Simulation summary

Gd₃AuO₆ (space group P-1), point defect v_O×
functional: r2SCAN
net moment change per monovacancy (ΔM_vac): 0.00 μB

Zn2SI2 (space group P3m1), (11-20) surface
functional: r2SCAN+rVV10
specific surface energy: 0.18 J/m^2

W₃SeS₅ (space group Cmc2₁), point defect Hᵢ
functional: r2SCAN+rVV10, against HSE06's band edges
donor level below the CBM: 0.36 eV
acceptor level above the VBM: 1.14 eV
distance of the deepest charge transition level from the closer band edge: 0.36 eV
ΔE_form(H_i, q = +1) at the VBM: 1.39 eV

LiSi₂N₃ (space group Pbcn)
functional: r2SCAN
modulus of rigidity (G): 130 GPa
Young's modulus: 313 GPa

cinnabar HgTe
functional: r2SCAN+rVV10
particle elongation (Gibbs–Wulff construction): 1.19
flatness of the Wulff construction: 1
area fraction of the dominant facet family in the Wulff shape: 40 %
average surface energy γ_avg of the Wulff particle: 0.32 J/m^2
energy of formation of a 5 nm nanocrystal: -0.075 eV atom⁻¹
Wadell sphericity of the Wulff polyhedron: 0.94

Fe₃O₂(BO₃) (space group P2/m)
functional: r2SCAN+U
heat of formation: -1.91 eV atom⁻¹

Y₂NiSi₃ (space group Pmmn)
functional: r2SCAN
mass per unit volume: 4.93 g/cm^3
energy relative to competing phases: 35 meV per atom
cohesive energy of the solid: 5.35 eV atom⁻¹
D(EF): 0.44 per eV per atom

LiMn₁₁Ge₁₁O₃₃(CO₃) (space group P1)
functional: HSE06
remark: the magnetic order is undecided
net magnetic moment μ: 0.23 μB/atom

TlLa₁₁Nb₄O₂₈ (space group P1)
functional: HSE06
volume per atom: 15.1 Å^3/atom

HgSc₂S₄ (space group Fd-3m)
functional: HSE06
computed smallest direct gap: 1.12 eV

YOs₂B₂ (space group Fddd), (111) face
functional: the study of adsorption in BEEF-vdW (on RPBE's structures)
BEEF-vdW ensemble uncertainty in the N adsorption energy: 0.13 eV

orthorhombic Bi₂Se₃ (space group Pnma)
functional: r2SCAN+D4
bulk modulus: 28 GPa
measured: Bi2Se3 (rhombohedral tetradymite, R-3m): bulk modulus = 53 GPa (300 K, high-pressure powder XRD)